Calculated properties

At the DFT-PBEsol level, the Ba-Sc-Bi compound Ba<sub>3</sub>Sc<sub>2</sub>Bi<sub>4</sub> (#12) (-0.75% biaxial strain in the (100) plane) shows a calculated smallest direct gap of 0.323 eV.
According to B3PW91, stishovite (SiO2) (P42/mnm) has a calculated smallest direct gap of 7.534 eV. In the lab, SiO2 (P42/mnm) shows an optical gap of 8.75 eV (single crystal, 290 K, optical absorption threshold).
According to evGW@r²SCAN, beta-indium monoselenide (#194) (-1% uniaxial strain along [0001]) has a calculated smallest direct gap of 1.433 eV. Experiment gives unstrained InSe (P63/mmc) a band gap of 1.34 eV (12 K, photoluminescence).
According to DSH, wurtzite beryllium oxide (#186) (+3.6% shear strain between [11-20] and [1-100]) has a calculated smallest direct gap of 11.43 eV. In experiments on unstrained BeO (P63mc), the band gap is 10.6 eV.